r2SCAN+U predicts that Cs3Fe2F9 (cesium iron fluoride) (P63/mmc, no. 194) has a volume per atom of 18.4 Å³/atom. When it is measured, the volume is 18.45 Å³/atom (diffraction).